With r²SCAN+D3(BJ), we obtain for ZrCl4 (P2/c, monoclinic) (pressure: 3 GPa) a longest distance from Zr to its first shell of neighbours of 2.640 Å and a change in volume of -12.58 %.

With GGA-PBEsol, we obtain for VCoSi (F-43m) a lowest optical phonon at the zone centre (negative if imaginary) of 308.7 cm⁻¹.

With GGA-PBEsol, we obtain for wurtzite GaN (P63mc, hexagonal) (remark: without LO-TO splitting) a highest zone-center phonon of 678 cm⁻¹. Measurements on it find a highest zone-centre phonon of 692 cm⁻¹ (300 K, inelastic x-ray scattering).

Calculations on a free-standing 2D crystal of GdLaBr6 with r²SCAN yield a largest spin moment on one atom of 6.765 μB.

With r²SCAN, we obtain for SnSi3Ge4 (Pm, monoclinic) a volume of 22.9 Å³ per atom.

Calculations on AgCrS2 (R3m, rhombohedral) (ε_biax = +2% in the (0001) plane) with GGA-PBEsol yield a strain normal to the (0001) plane of -1.542 %.

Calculations on Cd2STe (P3m1, trigonal) ((0001) plane strained biaxially by +3%, remaining dimensions unchanged) with GGA-PBEsol yield a mean distance to the nearest neighbour of 2.641 Å, a shortest distance from Te to its first shell of neighbours of 2.800 Å and a longest distance from Te to its first shell of neighbours of 2.852 Å.

Calculations on VWO5 (I4mm, tetragonal) (pressure: 6 GPa) with GGA-PBE yield a density of states at the Fermi level of 0.303 states/eV per atom and a spin polarisation near the Fermi level of 4.59 %.

Calculations on a sheet of TaTe2 with GGA-PBE yield a work function of 4.42 eV.

Calculations on Zr4Mo5Fe3 (C2/m) (+1% uniaxial strain along [010]) with GGA-PBE yield a lattice constant a of 9.148 Å, a lattice constant b of 5.270 Å, a lattice constant c of 8.959 Å, a density of 8.270 g/cm³, a mean distance to the nearest neighbour of 2.732 Å and a shortest distance from Fe to its first shell of neighbours of 2.552 Å.

Calculations on YGa5N6 (P-3m1, trigonal) with GW (G0W0@PBE) yield a computed smallest direct gap of 1.532 eV.

Calculations on Al3P2As (C2221, orthorhombic) with GGA-PBEsol yield a density of 2.838 g/cm³, a mean distance to the nearest neighbour of 2.385 Å, a lattice constant a of 5.540 Å, a lattice constant b of 16.61 Å and a lattice constant c of 5.540 Å.